DFT results

compound; symmetry; system; functional; remark; formation energy from the elements [eV atom⁻¹]; experiment
hexagonal ZrMoN₂; P6̄m2; -; DFT-PBE; doubtful: it includes the strain energy of another functional's geometry; -0.91; -
orthorhombic CuAsO; Pnma; -; SevenNet-l3i5 (machine-learned potential); -; -0.34; -
Ga2AlSbAs2; I-4m2; -; PET-OMAD-S (machine-learned potential); -; -0.27; -
cubic perovskite GeTiO₃; -; -; DFT-PBEsol; -; -2.05; -
rhombohedral LiHAs₂O₆; R32; -; PBE+D3; -; -0.96; -
In5Al3N8; C2/m; C2/m order with 58% unlike pairs; vdW-DF2; doubtful: it includes the strain energy of another functional's geometry; -0.18; -
tetragonal VMn₅Co₄; P4/mmm; -; PET-OMat-S (machine-learned potential); -; -0.07; -
trigonal ordered CuIn₀.₅Al₀.₅O₂; P3̄1m; -; DFT-r2SCAN; doubtful: it includes the strain energy of another functional's geometry; -1.78; -
C14 TaCo₂; -; -; DFT-PBEsol; -; -0.26; -
orthorhombic MgAgCu; Imma; -; AM05; doubtful: it includes the strain energy of another functional's geometry; -0.08; -
orthorhombic RhPtO₄; Pmmm; -; SevenNet-0 (machine-learned potential); -; -0.63; -
hexagonal ReSbBr; P6̄m2; -; optB88-vdW; doubtful: it includes the strain energy of another functional's geometry; 0.48; -
hexagonal TaN; P6₃/mmc; -; DFT-PBE; doubtful: it includes the strain energy of another functional's geometry; -0.91; TaN (phase not stated): formation enthalpy = -252.4 kJ/mol (298 K)
monoclinic PbNiCl₄; C2/m; -; DFT-PBE; doubtful: it includes the strain energy of another functional's geometry; -0.88; -
tetragonal Ba₂CuMoSe₆; I4/m; -; PET-OMat-S (machine-learned potential); -; -0.87; -
1T-PtTe₂; -; -; optB88-vdW; doubtful: it relaxed to a cell whose proportions differ from the given one's by over 8%; -0.30; formation enthalpy = -81 kJ/mol (powder, 298.15 K, calorimetry)
orthorhombic VTaSi₄; Amm2; -; PET-OMAD-S (machine-learned potential); -; -0.41; -
HfSiGe2O8; P-1; -; DFT-PBEsol; doubtful: it includes the strain energy of another functional's geometry; -2.34; -
orthorhombic IrCuAl; Fmmm; -; MACE-MPA-0 (machine-learned potential); -; -0.11; -
tetragonal ordered Sr₀.₅Ca₀.₅FeO₃; P4/mmm; -; DFT-PBE; -; -1.99; -
RuWO5; I4mm; -; DFT-PBE; -; -1.40; -
tetragonal ordered Hf₀.₅Zr₀.₅O₂; I4̄m2; -; DFT (LDA); -; -3.88; -
rhombohedral ordered Ta₀.₅Nb₀.₅C; R3̄m; -; DFT (LDA); -; -0.68; -
tetragonal Ru₂Ni₂Cu₃Al₇; P4mm; -; PET-OMat-S (machine-learned potential); -; -0.48; -
Ba2SrHf3O9; Cmmm; -; TPSS; doubtful: it includes the strain energy of another functional's geometry; -3.46; -
δ-VN; -; -; rSCAN; -; -1.19; formation enthalpy = -218 kJ/mol (face centred cubic)
trigonal ordered HgS₀.₅Se₀.₅; P3m1; -; revPBE+D3(BJ); -; -0.14; -
tetragonal Tl₂Pb₂CuO₆; I4/mmm; -; DFT-r2SCAN; -; -0.85; -
Sc3AlO6; R-3; -; LAK; doubtful: it includes the strain energy of another functional's geometry; -3.68; -
trigonal ordered ZnS₀.₂₅Se₀.₅Te₀.₂₅; P3m1; -; DFT-PBEsol; -; -0.59; -
orthorhombic CdGeAs₂; Aem2; -; SevenNet-l3i5 (machine-learned potential); -; -0.07; CdGeAs2 (I-42d): formation enthalpy = -64.8 kJ/mol
monoclinic ordered Ga₀.₅Al₀.₅As; Cm; -; PET-MAD-S 1.6 (machine-learned potential); -; -0.52; -